LaAuGe (P63mc): theory against experiment

Volume. Calculations give 23.82 Å³/atom with r²SCAN+SOC, 22.97 Å³/atom with DFT-PBEsol, 23.92 Å³/atom with DFT-r2SCAN, 24.36 Å³/atom with SevenNet-0 (machine-learned potential), 23.54 Å³/atom with r²SCAN+rVV10, 24.2 Å³/atom with SevenNet-l3i5 (machine-learned potential), 23.05 Å³/atom with PET-OMAD-S (machine-learned potential), 24.09 Å³/atom with DFT-PBE, 24.43 Å³/atom with MACE-MPA-0 (machine-learned potential), 22.49 Å³/atom with DFT (LDA), 23.61 Å³/atom with r²SCAN+D3(BJ)-ATM, 23.15 Å³/atom with vdW-DF-C09 and 24.04 Å³/atom with PET-OMat-S (machine-learned potential). In the lab it is 23.45 Å³/atom (diffraction).

Lattice constant c. Calculations give 8.105 Å with DFT-PBE, 8.216 Å with DFT-r2SCAN and 7.935 Å with DFT-PBEsol. Measurements give 8.16 Å and 8.161 Å (diffraction).

Lattice constant a. Calculations give 4.539 Å with DFT-PBE, 4.487 Å with DFT-r2SCAN and 4.477 Å with DFT-PBEsol. Experiment gives 4.462 Å (diffraction).